Computed values

Fe1 Mo1 Ni1 Pt1, film, in (100) orientation,, about 7 Å thick, with Cr for the outermost Fe
functional: r2SCAN
remark: doubtful
net magnetic moment: 0.61 μB per atom

(100)-oriented monoclinic Co4 Fe1 Ni8 surface (C2/m), 11.7 Å film
functional: BEEF-vdW
net magnetic moment: 1.14 μB per atom

(11-20)-oriented trigonal Ba1 Fe1 I1 O6 surface (P312), 7.9 Å film
functional: HSE12s
remark: not the ground state
net magnetic moment: 0.41 μB per atom

monoclinic Mo2 Re1 S9 Te1 W2 (Cm)
functional: rVV10
net magnetic moment: 0.04 μB per atom

Ni3Cu4 (C2/m), (100) surface, 10.8 Å film
functional: r²SCAN+rVV10
net magnetic moment: 0.23 μB per atom

cubic Fe3 Sn1 (Pm-3m)
functional: r2SCAN
net magnetic moment: 1.98 μB per atom
experiment: Fe3 Sn1 (P63/mmc): net moment = 1.7 μB/atom (at 2 K, by SQUID magnetometry, on a single crystal)

triclinic Cu1 O6 Ta1 V1 (P1)
functional: PBEsol+SOC
remark: not the ground state
net magnetic moment: 0.11 μB per atom

(10-10)-oriented hexagonal Co1 Ge1 Mn1 surface (P6_3/mmc), 10.4 Å film
functional: PBEsol
net magnetic moment: 1.07 μB per atom

Mg2MnSe3 (Imm2), (100) surface, 8.4 Å film
functional: PBEsol
remark: not the ground state
net magnetic moment: 0.83 μB per atom

tetragonal F3 K1 Mn1 (I4/mcm)
functional: DD-RSH-CAM
remark: not the ground state
net magnetic moment: 1.00 μB per atom

L12 VPt3
functional: PBEsol
net magnetic moment: 0.31 μB per atom
experiment: saturation moment per atom = 0.0253 μB (Cu3Au type, atomically ordered)

GdPdSb (P63mc), (10-10) surface, 15.8 Å film
functional: HSE06
net magnetic moment: 2.34 μB per atom